With r²SCAN0, we obtain for Sc2Sr3O5Br2 (I4/mmm, No. 139) a magnetization M of 0.00 μB/atom.

With HSE06, we obtain for Fe2CsF6 (Imma, No. 74) a magnetization M of 0.00 μB/atom.

Calculations on PtCa4O6 (R-3c, No. 167) with r²SCAN+rVV10 yield a magnetization M of 0.00 μB/atom.

Calculations on CrHfTaO6 (P42nm) with PBE yield a magnetization M of 0.00 μB/atom.

With r²SCAN+rVV10, we obtain for Hg3As2O6 (P-31m, No. 162) a magnetization M of 0.00 μB/atom.

Calculations on calcium orthogermanate (Pnma, No. 62) with r²SCAN yield a magnetization M of 0.00 μB/atom.

With optB86b-vdW, we obtain for SbNH3Cl5 (Cm, No. 8) a magnetization M of 0.00 μB/atom.

With r²SCAN+rVV10, we obtain for Pd3Bi2S2 (I213) a magnetization M of 0.00 μB/atom.

With PBE, we obtain for HfCu2Cs2Se4 (P42/mcm, No. 132) a magnetization M of 0.00 μB/atom.

Calculations on MoLaN3 (R3c, No. 161) with r²SCAN+rVV10 yield a magnetization M of 0.00 μB/atom.

With r²SCAN, we obtain for FeMgBa2O6 (Fm-3m, No. 225) a magnetization M of 0.40 μB/atom.

With r²SCAN, we obtain for U5N6S4 (I4/mmm) a magnetization M of 0.27 μB/atom.

Calculations on TlMn2AsTe (I4mm, No. 107) with r²SCAN yield a magnetization M of 0.00 μB/atom.

Calculations on LuSbO4 (P-1, No. 2) with r²SCAN yield a magnetization M of 0.00 μB/atom.

With r²SCAN, we obtain for Cs2LiCu3F12 (R-3m) a magnetization M of 0.00 μB/atom.

With r²SCAN, we obtain for double perovskite MnMgLa2O6 a magnetization M of 0.00 μB/atom.

With r²SCAN+rVV10, we obtain for cadmium telluride (P63/mmc, No. 194) a magnetization M of 0.00 μB/atom.

Calculations on CdSnBi (R-3m) with r²SCAN yield a magnetization M of 0.00 μB/atom.

Calculations on ZnSr2N2 (I4/mmm, No. 139) with HSE06 yield a magnetization M of 0.00 μB/atom.

Calculations on PdFeO2 (R-3m, No. 166) with r²SCAN+U yield a magnetization M of 0.00 μB/atom.

With r²SCAN, we obtain for TaLiTeO6 (P-1, No. 2) a magnetization M of 0.00 μB/atom.

Calculations on Sr2BiScO6 (P21/c) with PBE yield a magnetization M of 0.00 μB/atom.

With r²SCAN, we obtain for SnBaNa2 (Fm-3m, No. 225) a magnetization M of 0.00 μB/atom.

With r²SCAN+rVV10, we obtain for rubidium telluride (P-62m, No. 189) a magnetization M of 0.00 μB/atom.

With r²SCAN+rVV10, we obtain for HfBaTe3 (Pnma, No. 62) a magnetization M of 0.00 μB/atom.

With r²SCAN+U+rVV10, we obtain for AlMoCl6 (R-3) a magnetization M of 0.00 μB/atom.

Calculations on OsW3 (Pm-3n, No. 223) with r²SCAN yield a magnetization M of 0.00 μB/atom.

Calculations on CoMnSb (Fm-3m, No. 225) with r²SCAN yield a magnetization M of 1.22 μB/atom. Experimentally, it has a saturation moment per atom of 1.333 μB (magnetization).

Calculations on CsMn4P3 (P4/mmm) with r²SCAN+rVV10 yield a magnetization M of 0.00 μB/atom.

With PBE, we obtain for scandia (Fddd, No. 70) a magnetization M of 0.00 μB/atom.

With r²SCAN, we obtain for Ni2K5O6 (C2/m, No. 12) (remark: the magnetic order is undecided) a magnetization M of 0.23 μB/atom.

Calculations on Ba(OH)2·H2O (Pmc21, No. 26) with r²SCAN+rVV10 yield a magnetization M of 0.00 μB/atom.